First-principles data

cubic ordered Mg0.75Zn0.25O (Pm-3m), under biaxial strain of -1% in the (001) plane | PBEsol (remark: without LO-TO splitting) | top zone-centre optical mode 535 cm⁻¹
cubic Ni4RuTa (F-43m) | HISS (remark: doubtful: the run may have ended in a false, metastable or unconverged electronic or spin state; without LO-TO splitting) | top zone-centre optical mode 499 cm⁻¹
InAlPSb (R3m) | r²SCAN (remark: without LO-TO splitting) | top zone-centre optical mode 426 cm⁻¹
TiNbV4 (F-43m) | MACE-MPA-0 (machine-learned potential) (remark: without LO-TO splitting) | top zone-centre optical mode 177 cm⁻¹
full-Heusler SnCo2Mn, under biaxial strain of -1.5% in the (001) plane | HSE06 (remark: doubtful; without LO-TO splitting) | top zone-centre optical mode 231 cm⁻¹
FrYSe2 (R-3m), +1.6% uniaxial strain along [11-20] | PBEsol (remark: without LO-TO splitting) | top zone-centre optical mode 198 cm⁻¹
tetragonal AuPdSrSi2 (I-4m2) | PBEsol (remark: without LO-TO splitting) | top zone-centre optical mode 354 cm⁻¹
monoclinic Hf3Se4Te2 (C2/m), under biaxial strain of -3% in the (100) plane | rVV10 (remark: without LO-TO splitting) | top zone-centre optical mode 205 cm⁻¹
trigonal CuLaS2 (P3m1) | HSE06 (remark: without LO-TO splitting) | top zone-centre optical mode 311 cm⁻¹
rhombohedral PtTe (R-3m), under biaxial strain of +1.6% in the (0001) plane | HSE06+D3(BJ) (remark: without LO-TO splitting) | top zone-centre optical mode 192 cm⁻¹; vs expt.: PtTe (R-3m): highest zone-centre phonon = 185.1 cm⁻¹ (film, Raman)
tetragonal Al4NiCuRh6 (I4/mmm), under biaxial strain of -2.25% in the (100) plane | PET-OMat-S (machine-learned potential) (remark: without LO-TO splitting) | top zone-centre optical mode 376 cm⁻¹
orthorhombic GaLi2 (Cmcm) | LDA (remark: without LO-TO splitting) | top zone-centre optical mode 448 cm⁻¹
zinc-blende SiGe (F-43m) | Tersoff (force field) (remark: without LO-TO splitting) | top zone-centre optical mode 447 cm⁻¹; vs expt.: Si0.5Ge0.5 (diamond-type random alloy, Fd-3m): highest zone-centre phonon = 490 cm⁻¹ (film, 300 K, Raman scattering)
In3Al2P5 (I-4m2), -2% biaxial strain in the (001) plane | PBEsol (remark: without LO-TO splitting) | top zone-centre optical mode 438 cm⁻¹
CaGaH5 (P21), +2% biaxial strain in the (001) plane | HSE06 (remark: without LO-TO splitting) | top zone-centre optical mode 1944 cm⁻¹
tetragonal CoMoEuP2 (I-4m2), constrained to the EuFeCoP2 lattice | r²SCAN (remark: without LO-TO splitting) | top zone-centre optical mode 453 cm⁻¹